Computed values

Calculations on a neutral Si vacancy in SnSi3C4 [P-43m] (32-atom cell, from the pure elements) with PBE+D3(BJ) (remark: doubtful: it includes the strain energy of another functional's geometry) yield an E_f of 7.38 eV. Calculations on the (0001) surface of WMo3 [R-3m] (4.6 Å film) with DFT-PBE yield a density of states within about 0.2 eV of the Fermi energy of 0.712 states/eV per atom. Calculations on a neutral Se interstitial in ZrSe3 [P21/m] (32-atom cell) with PBE+D3(BJ) yield a largest displacement of a host atom of 0.886 Å. With DFT-PBEsol, we obtain for the (11-20) surface of NbSbF [R3m] (4.6 Å film) a density of states within about 0.2 eV of the Fermi energy of 0.369 states/eV per atom. With DFT-PBEsol, we obtain for B at the C position (site 1 of 5) in ordered Sn₀.₂Si₀.₈C [R3m] (doped with 6.67% boron) an a of 3.169 Å, a c-axis lattice parameter of 39.62 Å, a mean dopant–neighbour distance over the 4 closest atoms of 2.049 Å and a ΔV/V (per-atom volumes) of 0.727 %. With PET-OMat-S+D3(BJ) (machine-learned potential), we obtain for the (010) surface plane of Al1 As3 Ga1 In3 N2 [Cm] (film thickness 7.8 Å) a surface energy γ of 0.69 J m⁻². Calculations on Ge4 Pb1 Si1 Sn2 [Pm] with DFT-PBEsol yield an E_form of 0.16 eV/atom. Measurements on Pd (fcc, Fm-3m) find a mean surface energy of 2.1 J/m². With CHGNet 0.3.0 (machine-learned potential), we obtain for the (110) surface plane of Pd (film thickness 9.7 Å) a surface energy γ of 1.21 J m⁻². With DFT-PBE, we obtain for ordered InP₀.₅Sb₀.₅ [R3m] (remark: doubtful: it includes the strain energy of another functional's geometry) an E_form of -0.10 eV/atom. With DFT-PBEsol, we obtain for the (100) surface of WMoSi4 [C2/m] (15.6 Å film) a density of states within about 0.2 eV of the Fermi energy of 0.304 states/eV per atom. Calculations on the (110) surface plane of Co1 Ru1 Si2 [P4/mmm] (film thickness 4.1 Å) with RPBE (remark: doubtful: it includes the strain energy of another functional's geometry) yield a surface energy γ of 1.26 J m⁻². Calculations on an isolated sheet of Mo1 S1 Te1 [Cm] (3-layer-thick film) with DFT (LDA) yield a cleavage energy Ecl of 0.27 J m⁻². Measurements on undoped Cl3 Cs1 Mg1 (P63/mmc) find a band gap of 8.5 eV. With DFT-r2SCAN, we obtain for S at the Cl position in Cl3 Cs1 Mg1 [P6₃/mmc] (site fraction 1/18) a calculated widest gap in the density of states around EF of 4.042 eV. In the lab, bulk Nb (Im-3m) shows a band gap of 0 eV (a metal, no gap). With DFT (LDA), we obtain for the (001) surface of Nb [Im-3m] (9.8 Å film) a calculated energy gap of 0.00 eV. Calculations on the (11-20) surface of PdPtSbSn [P3m1] (6.2 Å film) with PET-OMAD-S (machine-learned potential) yield a surface energy γ of 1.03 J m⁻². Calculations on a neutral vacant Sb site in rocksalt LaSb [Fm3̄m] (Sb-rich limit, 32-atom supercell) with PBE+D3(BJ) (remark: doubtful: it includes the strain energy of another functional's geometry) yield an E_f of 3.39 eV.